DFT results

| Formula | Symmetry | measured | Theory | Remark | Result |
|---|---|---|---|---|---|
| BaRhPtSn$_{2}$ | P4/nmm, no. 129 | - | r2SCAN | - | sizes of spin moments (with spin-orbit coupling, Rh) 0.15 μB; net spin moment (with spin-orbit coupling) 0.17 μB per formula unit |
| FeCuZn | I4mm, no. 107 | - | r2SCAN | - | nearest neighbours (Fe–Cu) 2.57 Å; nearest neighbours (Cu–Zn) 2.58 Å |
| monoclinic Li3 Se6 Sr2 U1 | C2/m | - | HSE06 | - | computed band gap 2.23 eV |
| DyNiSn | P$\bar{6}$2m, no. 189 | - | r2SCAN | - | states at the Fermi level 0.35 per eV per atom |
| Gd$_{5}$Sn$_{3}$ | P6$_{3}$/mcm, no. 193 | - | r2SCAN | - | magnetisation 1.87 T; spin polarisation at Fermi level 82 % |
| Na$_{2}$InCrO$_{4}$ | P2/m, no. 10 | - | r2SCAN+U | - | energy above hull 42 meV/atom; density 5.08 g/cm³ |
| NiZn$_{2}$Al | P6$_{3}$/mmc, no. 194 | - | r2SCAN | - | mean Bader basin volume (Ni) 18.0 Å³; mean Bader basin volume (Zn) 13.9 Å³; mean Bader basin volume (Al) 8.5 Å³ |
| Ag$_{2}$GeSe$_{2}$S | Cmc2$_{1}$, no. 36 | - | r2SCAN+rVV10 | - | elastic constant (C44) 10.4 GPa; elastic constant (C55) 13.7 GPa; elastic constant (C66) 11.3 GPa |
| SnGe$_{2}$Te$_{3}$ | Immm, no. 71 | - | r2SCAN+rVV10 | - | interband ε2 (0.5 eV) 28; interband ε2 (0.75 eV) 56; interband ε2 (1 eV) 71; interband ε2 (1.25 eV) 80; interband ε2 (1.5 eV) 125; interband ε2 (2 eV) 37 |
| KH$_{7}$C$_{3}$O$_{3}$ | C2/m, no. 12 | volume 8.87 Å³/atom (173 K, diffraction) | r2SCAN+rVV10 | - | volume 8.5 Å³ per atom |
| BiSb2 | P-3m1 | - | r2SCAN+rVV10 | - | colour CIELAB (L*) 90; colour CIELAB (a*) -3; colour CIELAB (b*) -2; colour CIELAB (C*) 4 |
| tetragonal tungsten bronze Ba$_{3}$Ta$_{5}$O$_{15}$ | - | - | r2SCAN | metallic, and in good metals electrons carry most of the heat | bulk over shear modulus 1.74; longitudinal sound speed 6.40 km/s; transverse sound speed 3.65 km/s; mean sound speed 4.06 km/s; Debye temperature 503 K; minimum lattice thermal conductivity 1.3 W/(m K) |